{"formula": "Ru5W4Ti", "sg": "P4/mmm, no. 123", "case": "on the lattice of TiNb4Ru5", "xc": "vdW-DF2", "remark": "doubtful", "DOS near E_F (about ±0.2 eV) [states/eV per atom]": 1.419}
{"formula": "Ga2AlPAs2", "sg": "Imm2", "case": "+1.2% uniaxial strain along [001]", "xc": "HSE06@PBE", "calculated direct band gap [eV]": 1.763}
{"formula": "HfTiCN", "sg": "P4/mmm, no. 123", "case": "-2% biaxial strain in the (001) plane", "xc": "DFT-PBE", "softest optical mode frequency at q = 0 (negative if unstable) [cm^-1]": 225.3}
{"formula": "ZrPbO2Se", "sg": "P4/mmm, no. 123", "case": "at 10 GPa", "xc": "DFT-PBE", "remark": "doubtful: the cell may not be fully relaxed", "effective mass of electrons [mₑ]": 0.12}
{"formula": "Sn2CN4", "sg": "Aea2, no. 41", "xc": "DFT-PBE", "hole effective mass (harmonic mean over directions) [mₑ]": 2.791}
{"formula": "Zr2NbO6", "sg": "P-3m1, no. 164", "xc": "DFT-PBEsol", "remark": "doubtful: the average over energy may be far from the value at the Fermi level itself, and can even change the other way", "DOS near E_F (about ±0.2 eV) [states/eV per atom]": 0.712}
{"formula": "monoclinic NiP2", "xc": "DFT-PBE", "remark": "doubtful: it includes the strain energy of another functional's geometry", "formation energy from the elements [eV/atom]": -0.38, "experimental value": "formation enthalpy -129.3 kJ/mol (298 K, relative to white phosphorus)"}
{"formula": "Mn2K2CsO4", "sg": "Fddd, no. 70", "xc": "DFT-r2SCAN", "maximum atom-resolved spin moment [μ_B]": 4.150}
{"formula": "TiSiC2", "sg": "P3m1, no. 156", "xc": "DFT-PBE", "remark": "doubtful", "effective mass of electrons [mₑ]": 0.92}
{"formula": "InH2F", "sg": "P4/mmm, no. 123", "case": "+1.5% uniaxial strain along [001]", "xc": "PET-OMat-S (machine-learned potential)", "strain energy [meV atom⁻¹]": 2.276, "axial stress under uniaxial loading (tensile positive) [GPa]": 3.051}
{"formula": "NbTiSr2O6", "sg": "P4/mmm, no. 123", "case": "at 8 GPa", "xc": "DFT-PBE", "volume change [%]": -4.175}
{"formula": "WReS3Se", "sg": "P3m1, no. 156", "xc": "PBE+D3(BJ)", "formation energy from the elements [eV/atom]": -0.57}
{"formula": "BiSbSeTe2", "sg": "Cm, no. 8", "case": "+4.5% biaxial strain in the (001) plane", "xc": "HSE06@PBE", "calculated bandgap [eV]": 0.63}
{"formula": "FeAs", "sg": "P63/mmc", "xc": "PET-OMat-S (machine-learned potential)", "formation energy from the elements [eV/atom]": -0.14, "experimental value": "FeAs (westerveldite, Pnma): formation enthalpy -43.51 kJ/mol, or -0.2255 eV/atom (298.15 K)"}
{"formula": "CrI3", "case": "freestanding sheet", "xc": "DFT (LDA)", "net magnetization [μB per atom]": 0.75}
{"formula": "Ta2HfC3", "sg": "Immm, no. 71", "case": "-1% biaxial strain in the (001) plane", "xc": "DFT (LDA)", "DOS near E_F (about ±0.2 eV) [states/eV per atom]": 0.274, "strain energy [meV atom⁻¹]": 5.434, "direction-averaged in-plane stress σ_ip (positive for tension) [GPa]": -7.370}
{"formula": "4H-SnSe2", "sg": "P63mc, no. 186", "xc": "PBE+D3(BJ)", "elastic constant C33 [GPa]": 30.77, "elastic constant C44 [GPa]": 11.91}
{"formula": "rutile GeO2", "case": "+0.8% biaxial strain in the (001) plane", "xc": "DFT-PBE", "unit-cell parameter a [Å]": 4.522, "unit cell dimension c [Å]": 2.894, "ρ [g cm⁻³]": 5.871, "mean nearest-neighbour (NN) spacing [Å]": 1.899, "smallest first-neighbour distance of oxygen [Å]": 1.899, "longest O–neighbour distance in the first coordination sphere [Å]": 1.968, "experimental value": "unstrained GeO2 (P42/mnm): a = 4.396 Å (298 K, X-ray powder diffraction); unstrained GeO2 (tetragonal, P42/mnm): density 6.28 g/cm³ (single crystal)"}
{"formula": "Nb2Sr4O9", "sg": "P-3m1, no. 164", "xc": "MACE-MPA-0 (machine-learned potential)", "cell volume per atom [Å³/atom]": 16.0}
{"formula": "cubic perovskite NbKO3", "xc": "DFT-r2SCAN", "calculated direct band gap [eV]": 2.575}
{"formula": "Ga2Cu4O7", "sg": "P63/mmc, no. 194", "xc": "PBE+U", "maximum atom-resolved spin moment [μ_B]": 0.598}
{"formula": "AlRh", "sg": "R-3m, no. 166", "xc": "DFT-PBE", "bulk modulus K [GPa]": 170}
{"formula": "GeSi2", "sg": "I-4m2, no. 119", "case": "-0.5% biaxial strain in the (001) plane", "xc": "DFT-PBEsol", "softest optical mode frequency at q = 0 (negative if unstable) [cm^-1]": 92.23}
{"formula": "TaRbO3", "sg": "Amm2, no. 38", "xc": "DFT (LDA)", "effective mass of electrons [mₑ]": 0.40}
{"formula": "SiGe", "sg": "R-3m, no. 166", "xc": "PET-MAD-S 1.6 (machine-learned potential)", "cell volume per atom [Å³/atom]": 21.4}
{"formula": "AlFeBi2O6", "sg": "R3, no. 146", "xc": "DFT-PBEsol", "cell volume per atom [Å³/atom]": 11.7}
{"formula": "Ti2SiGeN4O2", "sg": "P1, no. 1", "case": "-1% biaxial strain in the (001) plane", "xc": "DFT-PBEsol", "hole effective mass (harmonic mean over directions) [mₑ]": 1.660, "strain energy [meV atom⁻¹]": 1.566, "direction-averaged in-plane stress σ_ip (positive for tension) [GPa]": -1.387}
{"formula": "TiSrGeO5", "sg": "P21/c, no. 14", "case": "-2.4% biaxial strain in the (001) plane", "xc": "DFT-PBEsol", "effective mass of electrons [mₑ]": 1.03}
{"formula": "alpha-AlH3", "case": "-1% uniaxial strain along [0001]", "xc": "DFT-r2SCAN", "softest optical mode frequency at q = 0 (negative if unstable) [cm^-1]": 326.4}
{"formula": "RuTiCo2Si8", "sg": "Pmm2, no. 25", "case": "on the lattice of Co2NiRuSi8", "xc": "DFT-PBE", "DOS near E_F (about ±0.4 eV) [states/eV per atom]": 0.391}
{"formula": "AlCoTeSe", "sg": "P3m1", "xc": "PET-OMat-S (machine-learned potential)", "remark": "without LO-TO splitting", "maximum zone-center phonon frequency (no LO-TO splitting) [cm^-1]": 264}
{"formula": "Ni2CoSi6", "sg": "Immm, no. 71", "case": "-0.75% biaxial strain in the (001) plane", "xc": "RPBE", "density of states at the Fermi energy [states/eV per atom]": 0.141}